DFT results

Compound & Space group & Case & Functional & Remark & Atomic volume [Å3/atom] & expt. \\
\hline
cubic TiGeO4 & #216 & at 1.5 GPa & MACE-MPA-0+D3(BJ) (machine-learned potential) & - & 23 & - \\
hexagonal Co9Fe & #187 & at 6 GPa & PBE & - & 11 & - \\
half-Heusler BiPdY & #216 & [110] axis strained uniaxially by +3% & BLYP & - & 27 & - \\
hexagonal RhHfGe & #189 & [0001] axis strained uniaxially by -2% & MACE-MPA-0 (machine-learned potential) & - & 17 & - \\
monoclinic Cd2Pb2SSe3 & #6 & - & PBE & - & 26 & - \\
tetragonal VO2 & #139 & (100) biaxial strain, ε = +0.5% & r2SCAN & - & 23 & unstrained VO2 (P21/c): volume 9.84 Å³/atom (diffraction) \\
Ga3InN4 & Cm & - & PBE & - & 13 & - \\
CdZn3S4 & Pm & - & PET-OMat-S (machine-learned potential) & - & 22 & - \\
Mn2S3 & R-3c & - & PBEsol & not the ground state & 14 & - \\
hexagonal MoNbS4 & #187 & (0001) biaxial strain, ε = +3% & PBE+D3(BJ) & - & 19 & - \\
epsilon-GaTe & #187 & - & PET-OMat-S+D3(BJ) (machine-learned potential) & - & 30 & GaTe (C2/m): volume 29.94 Å³/atom (diffraction) \\
monoclinic MgS2 & #12 & - & RPBE & - & 22 & - \\
tetragonal AlLuN2 & #123 & - & PBE & - & 11 & - \\
hexagonal Al2MgSiO6 & #187 & at 3 GPa & PBE & - & 10 & - \\
B2 AuZn & Pm-3m & - & r2SCAN & - & 16 & volume 15.58 Å³/atom (diffraction) \\
tetragonal ordered PbS0.5Te0.5 & #129 & at 3 GPa & PBEsol & - & 28 & - \\